[PET-MAD-S 1.6 (machine-learned potential)] W2ZrSi6 (space group C222): Hill shear modulus = 141.9 GPa, E_VRH = 335.6 GPa, Hill-averaged Poisson ratio = 0.182, speed of sound (longitudinal, polycrystalline) = 6.693 km/s, speed of sound (shear waves, polycrystal) = 4.172 km/s, elastic-constant Debye temperature TD = 565.3 K
[PET-OMat-S (machine-learned potential)] LiNa2PSe4 (space group I-4) (remark: without LO-TO splitting): ω_max(Γ) = 404 cm-1
[DFT (r2SCAN)] GaLuRb2Cl6 (space group R-3): orientationally averaged electronic relative permittivity εr,∞ = 2.954, directionally averaged long-wavelength refractive index = 1.719, birefringence Δn (ne − no) = -0.029
[OFR2] LiTi2 (space group I4/mmm), at the lattice parameters of Ti2Ag: density of electronic states g(E) within roughly 0.2 eV on either side of the Fermi level = 0.676 states/eV per atom, mean magnitude of the group velocity on the Fermi surface = 3.255 10⁵ m/s
[RS-DDH] BaSrBiSbO6 (space group Cm): theoretical minimum direct energy gap = 4.440 eV
[DFT (PBEsol)] IrTaHf2 (space group P4/mmm): heat of formation = -0.44 eV atom⁻¹
[hybrid DFT (HSE06)] TiZrB4 (space group P6/mmm), superlattice with 2/2 periodicity: cell volume per atom = 9.3 Å^3/atom
[DFT (r2SCAN)] IrNbTa2 (space group Fm-3m): lowest ω_opt(Γ) (< 0 if imaginary) = 144.5 cm-1
[DFT (r2SCAN)] Ga4NP2Sb (space group P3m1), +2% axial strain in the [1-100] direction: cell volume per atom = 20.0 Å^3/atom
[PBEsol+SOC] In2Bi2S (space group R-3m): theoretical energy gap = 0.00 eV
[DFT (PBEsol)] rock-salt CsBr (space group Fm-3m): cell length a = 7.201 Å, density = 3.785 g cm⁻³, average nearest-neighbour interatomic distance = 3.601 Å, average nearest-neighbor distance around Cs (CN = 6) = 3.601 Å [measured: a = 7.23 Å (β, rock-salt); CsBr (CsCl structure, Pm-3m): density = 4.45 g/cm³ (293 K, X-ray)]
[evGW0@r2SCAN] Ag4S3O3 (space group P1), +1% equibiaxial strain in (100) (remark: doubtful): theoretical energy gap = 0.51 eV
[OFR2] Nb3TaPN3 (space group Cm): density of electronic states g(E) within roughly 0.2 eV on either side of the Fermi level = 0.055 states/eV per atom
[DFT (LDA)] Mg2PtRhCu4 (space group I4/mmm) (remark: doubtful: it includes the strain energy of another functional's geometry): heat of formation = -0.26 eV atom⁻¹
[r2SCAN+rVV10] ZrOHI (space group R-3m): mh* (harmonic average over directions) = 0.536 m_e
[hybrid DFT (HSE06)] AgK3O2 (space group Ibam): cell volume per atom = 20.8 Å^3/atom [measured: AgK3O2 (P212121): volume = 21.24 Å³/atom (diffraction)]